First-principles data

According to HSE, orthorhombic SrNb2O4 in Pbcm has a calculated least direct gap of 2.27 eV, a density of 6.02 g/cm³ and an energy above competing phases of 22 meV/atom.

At the HSE level, Cu2HgIn2S5 in Cm shows a calculated least direct gap of 0.75 eV and a calculated band gap with spin-orbit coupling of 0.74 eV.

According to HSEsol, hexagonal MgSe in P6_3/mmc has a calculated least direct gap of 2.90 eV, a density of 3.55 g/cm³ and an energy above competing phases of 56 meV/atom. When MgSe (rock salt, Fm-3m) is measured, the density is 4.2 g/cm³. When MgSe (zincblende, F-43m) is measured, the band gap is 4.0 eV.

At the HSEsol level, Li4Sr2LuAlSiN6 in Cm shows a calculated least direct gap of 3.82 eV, a calculated band gap with spin-orbit coupling of 3.50 eV, a density of 4.68 g/cm³ and an energy above competing phases of 71 meV/atom.

At the HSE level, trigonal Ca4Ge2S3 in P-3m1 shows a calculated least direct gap of 1.19 eV and a calculated band gap with spin-orbit coupling of 0.80 eV.

According to HSE, Lu4O2NH5 in P-42m has a calculated least direct gap of 3.51 eV and a calculated band gap with spin-orbit coupling of 3.48 eV.

At the r²SCAN level, orthorhombic Na2Tl5Ag3Mg2Hg2S14 in C222 shows a calculated least direct gap of 0.57 eV.

According to HSE, GdAg7HgSn3Te4Se8 in P1 has a calculated least direct gap of 1.07 eV.

At the HSE level, tetragonal CaTh(PO4)2 in I-4m2 shows a calculated least direct gap of 7.35 eV.

At the r²SCAN level, CaSnF6 in Fm-3m shows a calculated least direct gap of 6.67 eV.

According to HSE, trigonal Tm2GaSiSe4 in P-3m1 (remark: 4f levels left out) has a calculated least direct gap of 1.55 eV and a calculated band gap with spin-orbit coupling of 1.33 eV.

At the HSE level, monoclinic BiCuSc2Mo6O24 in P2_1 shows a calculated least direct gap of 2.31 eV.

According to HSE, CaBe(PO4)(OH) in P21/c has a calculated least direct gap of 7.83 eV.

At the HSE level, CsNdTeSe in R3m (remark: 4f levels left out) shows a calculated least direct gap of 2.75 eV and a calculated band gap with spin-orbit coupling of 1.82 eV.

According to HSEsol, monoclinic Ga3AlN4 in P2_1/m has a calculated least direct gap of 3.17 eV, a density of 5.20 g/cm³ and an energy above competing phases of 143 meV/atom. When Ga3AlN4 (alloy, P63mc) is measured, the band gap is 3.95 eV (film, 106 nm, 300 K, spectroscopic ellipsometry).

At the HSE06+D3 level, BSe in P-3m1 shows a calculated least direct gap of 3.91 eV, a calculated band gap with spin-orbit coupling of 2.47 eV, a density of 4.78 g/cm³ and an energy above competing phases of 15 meV/atom.

At the HSEsol level, orthorhombic MgZnSiO4 in Pnma shows a calculated least direct gap of 5.25 eV, a density of 4.20 g/cm³ and an energy above competing phases of 32 meV/atom.

According to HSE, Ba2CeYTi2N6 in P21 has a calculated least direct gap of 1.89 eV and a calculated band gap with spin-orbit coupling of 1.84 eV.

According to HSE, orthorhombic Ra2Ga2Se5 in Pbca has a calculated least direct gap of 2.56 eV.

According to HSE, trigonal Tl2Ga4O9 in P3c1 has a calculated least direct gap of 2.38 eV and a calculated band gap with spin-orbit coupling of 2.36 eV.

At the r²SCAN level, hexagonal NaBaBi in P-62m shows a calculated least direct gap of 0.87 eV.

At the HSE level, KInGe4Se6S4 in C2 shows a calculated least direct gap of 3.21 eV and a calculated band gap with spin-orbit coupling of 3.00 eV.

At the HSE level, Tl3TaO4 in Imm2 shows a calculated least direct gap of 3.85 eV and a calculated band gap with spin-orbit coupling of 3.21 eV.

According to HSE, Cs2ZnSnS4 in Fddd has a calculated least direct gap of 3.65 eV and a calculated band gap with spin-orbit coupling of 3.61 eV.

According to r²SCAN, rhombohedral CsTlMgSnO4 in R3 has a calculated least direct gap of 3.50 eV.

According to HSE, hexagonal Rb(HNO3)3(NO3) in P6_3 has a calculated least direct gap of 5.44 eV and a calculated band gap with spin-orbit coupling of 5.44 eV.

According to HSE, alpha-GeSe has a calculated least direct gap of 1.30 eV and a calculated band gap with spin-orbit coupling of 0.90 eV. Experiment gives it a smallest direct gap of 1.15 eV (single crystal, room-temperature absorption) and a band gap of 1.2 eV (optical).

According to HSE, rhombohedral Mg3Sn3O6N2 in R-3m has a calculated least direct gap of 3.51 eV, a calculated band gap with spin-orbit coupling of 3.51 eV, a density of 5.43 g/cm³ and an energy above competing phases of 88 meV/atom.

At the HSE level, Al2BiAs in I-42d shows a calculated least direct gap of 1.40 eV.

At the HSE06+D3 level, hexagonal W3MoS8 in P-6m2 shows a calculated least direct gap of 2.01 eV, a calculated band gap with spin-orbit coupling of 1.19 eV, a density of 7.48 g/cm³ and an energy above competing phases of 0 meV/atom. Measurements on Mo0.25W0.75S2 (alloy, P63/mmc) find an optical gap of 1.9 eV (1 layer, reflectance contrast at room temperature) and a band gap of 2.27 eV (1 layer, 300 K, scanning tunnelling spectroscopy).

At the HSE level, rhombohedral LiNbF6 in R-3 shows a calculated least direct gap of 7.66 eV and a calculated band gap with spin-orbit coupling of 7.59 eV.

At the HSE level, Sr2MgZnSb2F2 in P-4m2 shows a calculated least direct gap of 1.63 eV and a calculated band gap with spin-orbit coupling of 1.41 eV.